Calculated properties

With DFT (PBEsol), we obtain for MgAg2In in Fm-3m a volume of 18.3 Å³ per atom.
Calculations on Fe2 Mn1 Ni3 in P4/mmm, #123 ((001)-plane biaxial strain: +0.8%) with DFT-LDA yield a volume of 10.2 Å³ per atom.
Calculations on Mg1 S1 in P6_3mc, #186 with DFT (PBEsol) yield a volume of 22.5 Å³ per atom. In experiments on Mg1 S1 (Fm-3m), the volume is 17.61 Å³/atom (diffraction).
With DFT (PBE), we obtain for Ge7Si in P3m1 (+2% biaxial strain in the (0001) plane) a volume of 24.4 Å³ per atom.
Calculations on O8 Ti3 Zr1 in Immm, #71 ((001)-plane biaxial strain: +1%) with rigid-ion Morse (force field) yield a volume of 11.3 Å³ per atom.
With DFT (PBE), we obtain for D023 MnPd3 in I4/mmm, #139 (spins antiparallel between neighbouring (110) planes) a volume of 15.1 Å³ per atom. Experimentally, MnPd3 (I4/mmm) has a volume of 14.83 Å³/atom (diffraction).
Calculations on Al1 As2 Ga2 N2 Sb1 in P3m1, #156 with WC yield a volume of 17.4 Å³ per atom.
Calculations on alpha-Ga ((100)-plane biaxial strain: +2.4%) with SevenNet-l3i5 (machine-learned potential) yield a volume of 20.6 Å³ per atom. Measurements on unstrained Ga (Cmce) find a volume of 19.47 Å³/atom (diffraction).